Simulation summary

an independent-particle absorption spectrum (r2SCAN, shifted to HSE06's gap) predicts that Bi2MgSnO6 (space group R3) (gap: HSE06, wavelength: 589, thickness: 500) has a theoretical offset of the absorption edge above E_g of 0.22 eV, a n(589 nm) of 2.28 and a refractive-index anisotropy at 589 nm of 0.048. an optimally tuned hybrid (PBE-based) predicts that cubic Mg3N2 has a theoretical E_g,dir − E_g,fund (OT hybrid functional) of 0.00 eV, an optimally tuned α_SR of 23.3 % and a quadratic spread of the Wannier function used to tune the functional of 1.66 Å². r²SCAN predicts that the tetragonal Hf2N(211) surface (space group P42/mnm, no. 136) has a surface energy σ of 2.43 J m⁻². r2SCAN+U gives ErCrO4 (space group I41/amd) a shear modulus of 55 GPa and a Young's modulus of elasticity of 146 GPa. r2SCAN+U+V (U and V by linear response) gives CuMnO2 (space group C2/m) (element: Mn) a largest atomic magnetic moment from r²SCAN+U+V of 3.51 μB. r2SCAN+U gives trigonal LiMnVF6 (space group P321, no. 150) a largest e_33 over all crystal orientations of 0.09 C/m², a maximum longitudinal piezoelectric coefficient d_33 of 2.45 pC/N, a maximum shear-mode piezoelectric charge coefficient of 6.4 pC/N, a piezoelectric d coefficient for hydrostatic loading of 0.0 pC/N and a maximum e31,f of 0.25 C/m². derived from Eliashberg theory (on r2SCAN's linear response, with PBEsol's spin-orbit correction) gives orthorhombic TaNbB (space group Cmcm, no. 63) (spin-orbit: if heavy) a thermodynamic critical magnetic field at 0 K of 5 mT. r²SCAN gives rhombohedral Mn2Pd4GaSb (space group R-3m, no. 166) a calculated density of 9.63 g cm⁻³, a ΔE vs. competing phases of 44 meV/atom, a cohesive energy of the solid of 4.04 eV atom⁻¹ and a total DOS at the Fermi energy of 0.38 per eV per atom. Experimentally, PdS2 (Pbca) has a band gap of 0.7 eV. r²SCAN predicts that PdS2 (space group C2/c) has a theoretical energy gap of 0.28 eV. r2SCAN+rVV10 predicts that orthorhombic Cu2CdSiTe2S2 (space group Fmm2, no. 42) has a heat of formation of -0.37 eV atom⁻¹. r²SCAN gives monoclinic Li2SnO3 (space group C2/c) a bulk modulus B of 99 GPa. r²SCAN predicts that SrRhO3 (space group Pnma) has a lowest of the three principal plasma energies of 1.74 eV, a ratio of the second-largest to the largest principal plasma energy of 0.86, a flat-surface solar absorptance of 59 %, a visible light transmittance of a film 10 nm thick of 42 %, a localised surface plasmon Q factor (−ε_1/ε_2) for 633 nm light of 0.00 and a 633 nm reflectivity of 46 %. r²SCAN gives orthorhombic ScHf2N3 (space group Immm, no. 71) a shear modulus of 185 GPa and a Young's modulus of elasticity of 449 GPa. r²SCAN gives orthorhombic Sc2ZrN3 (space group Immm, no. 71) a r2SCAN plasma frequency of 5.62 eV, an electrical resistivity of a square nanowire 8 nm wide at 300 K (r2SCAN) of 22.3 uOhm cm, a phonon-limited resistivity at 77 K from the Ziman formula (r2SCAN) of 0.42 uOhm cm, a Drude momentum relaxation time at T = 300 K calculated with r²SCAN of 13.8 fs, a phonon-limited TCR at 300 K of 0.514 % per K and a resistivity anisotropy ρ_max/ρ_min (r2SCAN) of 1.13. r²SCAN predicts that the monoclinic ordered Ta0.3Nb0.7(510) surface (space group C2/m, no. 12) has an electron work function of 4.65 eV. HSE06 gives monoclinic BaAgBiSe3 (space group P21/c, no. 14) a total magnetic moment per atom of 0.00 Bohr magnetons per atom. HSE06 predicts that tetragonal TlBi2O6 (space group P42/mnm, no. 136) has a calculated density of 9.23 g cm⁻³ and a ΔE vs. competing phases of 80 meV/atom. r2SCAN+rVV10 predicts that the (01-18) surface of HgGaSbTe (space group R3m) has a surface energy σ of 0.45 J m⁻². Meep, on r2SCAN+U with the gap of HSE06 gives KGdW2O8 (space group C2/c) a wire-grid polarizer extinction ratio at 248 nm of 0.5 dB and a transmittance of the wire-grid polariser at a wavelength of 248 nm of 99 %. r2SCAN+rVV10 gives NaAc3Se4 (space group Cmmm) (element: Na) a principal EFG component V_zz at Na of -0.05 10²¹ V/m², a η_Q(Na) of 0.00, a ²³Na quadrupolar coupling constant of 0.12 MHz and a zero-field quadrupolar resonance frequency of ²³Na of 0.06 MHz. PBEsol, on the structure from HSEsol gives cubic ordered Cd0.25Zn0.75Se (space group P-43m, no. 215) a PBEsol high-frequency dielectric constant of 7.61. r²SCAN gives the triclinic Ni7PdSi8(20-1) surface (space group P-1, no. 2) (treated as non-magnetic) a surface energy σ of 1.79 J m⁻². HSE06 fit to orders predicts that NiMnIn2O6 (space group P21/c) (transition: Curie) has a Curie temperature T_C in the mean-field approximation (energy-mapping method, HSE06) of 110 K, a θ_CW (HSE06, fit to magnetic configurations) of 103 K, a magnon band width W_mag (HSE06 fit to spin configurations) of 52 meV and a HSE06 spin wave stiffness coefficient from exchange constants fitted to spin configurations of 43 meV Å². HSE06 gives rhombohedral Ta2W2O11 (space group R-3m, no. 166) a theoretical direct gap E_g^dir of 4.32 eV. Measurements on NiP3 (Im-3) find a density of 4.16 g/cm³ (pycnometry). r²SCAN predicts that skutterudite-type NiP3 has a calculated density of 4.25 g cm⁻³, a ΔE vs. competing phases of -6 meV/atom, a cohesive energy of the solid of 4.04 eV atom⁻¹ and a total DOS at the Fermi energy of 0.48 per eV per atom. r²SCAN gives the monoclinic Zr6Co2N(10-4) surface (space group P21/c, no. 14) (treated as non-magnetic) an electron work function of 3.98 eV. r²SCAN predicts that tetragonal Ta5W5Mo2 (space group P4/mmm, no. 123) has a total magnetic moment per atom of 0.00 Bohr magnetons per atom. r2SCAN, for the best-conducting or the mean polarisation gives tetragonal Sc5Sb4S (space group I4/mmm, no. 139) (remark: above a zero of ε1 at 0.67 eV that is too damped to count) a lowest plasmon excitation energy (polarization-averaged or polarized along the best-conducting direction) of 16.09 eV. r2SCAN, from the optical spectrum gives tetragonal Zr2Ir (space group I4/mcm, no. 140) a plasma frequency of the Drude term of 3.40 eV. PBEsol, with HSE06's band energies predicts that hexagonal CaAl2P2 (space group P63/mmc, no. 194) has a momentum scattering time of holes of 56 fs, a c-axis hole mobility (tetragonal, trigonal or hexagonal crystal) of 700 cm² V⁻¹ s⁻¹, a full-matrix-element hole mobility along the axis where it is largest of 700 cm² V⁻¹ s⁻¹, a thermopower magnitude at a hole density of 10¹⁸ cm⁻³ from the same model of 310 μV K⁻¹, a density of states effective mass m*_d of holes from HSE06 bands of 0.37 m_0 and a basal-plane electron mobility (tetragonal, trigonal or hexagonal crystal) of 200 cm² V⁻¹ s⁻¹. AMSET without the carriers' screening of phonons (r2SCAN's bands fitted to HSE06's, with spin-orbit coupling) gives tetragonal Ag2ZnSiTe4 (space group I-4, no. 82) an AMSET thermopower at n = 10¹⁹ cm⁻³ and T = 600 K of -253 μV K⁻¹ and a 1/τ_POP (electrons, pure crystal, 600 K) of 40.2 per ps. Meep, on r2SCAN predicts that monoclinic LiTi3O6 (space group Cm, no. 8) has a wire-grid polarizer extinction ratio at 248 nm of 29.9 dB and a transmittance of the wire-grid polariser at a wavelength of 248 nm of 46 %.